First-principles data

1. tetragonal MoNb$_4$SiP$_2$ (#140), spin-orbit: if heavy: r²SCAN Allen-Dynes logarithmic average frequency ω$_{ln}$ (r2SCAN, any SOC correction included) 20.5 meV, intrinsic London penetration depth from r²SCAN, with any correction for spin-orbit coupling 75 nm, ξ$_0$ (clean limit, r2SCAN + any SOC correction) 253 nm, relative width of the superconducting gap distribution on the Fermi surface in r2SCAN, with any spin-orbit coupling correction 26 %, λ⟨ω²⟩ (r2SCAN, with any SOC correction) 273 meV²
2. rock-salt RbH (#225): r²SCAN bulk elastic modulus 12 GPa; vs observed: bulk modulus 10 GPa (powder, high-pressure X-ray diffraction)
3. Hf2Ti3RhSb3 (P63/mcm): GGA-PBEsol bulk elastic modulus 131 GPa
4. SrCaVMoO6 (P21): r²SCAN+U formation energy -2.8 eV per atom
5. orthorhombic Cu$_2$GeO$_3$ (#59): r²SCAN+U+rVV10 atomic volume 11 A^3/atom
6. FrH (Fm-3m): DD-r²SCANH with spin-orbit coupling energy by which the lowest direct gap exceeds the band gap with the DD-r2SCANH functional 0.00 eV
7. half-Heusler BiNiZr (110) surface, spin polarisation off: r²SCAN surface energy 0.9 J/m²
8. orthorhombic GaLi$_3$Ge$_2$ (#63), wavelength: 633, thickness: 10: r²SCAN, for the best-conducting or the mean polarisation E$_{pl}$ of the lowest plasmon mode (best-conducting or average polarization) 14.30 eV
9. Ta4C3S2 (R3m): r²SCAN atomic volume 14 A^3/atom
10. CoCu3Be4 (Im-3m), (100) surface: r²SCAN surface energy 2.3 J/m²
11. Mo8BS16Br3 (P-3): HSE calculated E$_g$^dir 2.11 eV
12. monoclinic Ga$_4$Cu$_2$Te$_7$ (421) surface (#5): r²SCAN+rVV10 surface energy 0.5 J/m²
13. Ca2Rh3In (P63/mmc), (10-10) surface: r²SCAN WF 3.1 eV
14. rhombohedral InTl$_2$SbSe$_4$ (#166): r²SCAN atomic volume 28 A^3/atom
15. monoclinic SnSc$_2$S$_5$ (#12), temperature: 300: HSE c-axis lattice thermal conductivity at 300 K from the Boltzmann transport equation with HSE06 3.55 W/mK
16. cubic CaTe$_2$ (#205): r²SCAN bulk elastic modulus 32 GPa
17. trigonal VF$_2$ (#164), temperature: 300: Boltzmann equation in the hybrid HSE06+D3 avg. phonon linewidth/frequency (300 K, BTE, HSE06) 0.92 %, coherence fraction κ$_C$/κ$_L$ at 300 K (HSE06, BTE) 0.49 %
18. hexagonal Ga$_4$Ca$_3$C$_6$ (#191), spin-orbit: if heavy: r²SCAN r2SCAN square-wire resistivity ρ (w = 8 nm, T = 300 K, any SOC correction included) 25.6 μΩ·cm
19. rhombohedral Sc$_3$ZnMgBiS$_8$ (#160): HSE atomic volume 22 A^3/atom
20. rhombohedral Ac$_2$SrSi$_2$O$_8$ (#166): r²SCAN+rVV10 minimum optical vibrational frequency 58 cm-1, top of the phonon spectrum at Γ with the LO–TO correction applied 1060 cm-1, total width Δω of the hyperbolic spectral ranges 277 cm-1, frequency of the softest polar mode 58 cm-1
21. rhombohedral MoTi$_5$B$_4$C$_2$N$_2$ (#166): r²SCAN magnetic moment per atom 0.0 Bohr magnetons per atom
22. monoclinic ZnSi$_3$ON$_4$ (#9): HSE calculated E$_g$^dir 5.38 eV
23. As2Te2S (R-3m): r²SCAN+D4 atomic volume 26 A^3/atom
24. tetragonal SnBaS (#129): r²SCAN+rVV10, for the best-conducting or the mean polarisation E$_{pl}$ of the lowest plasmon mode (best-conducting or average polarization) 3.80 eV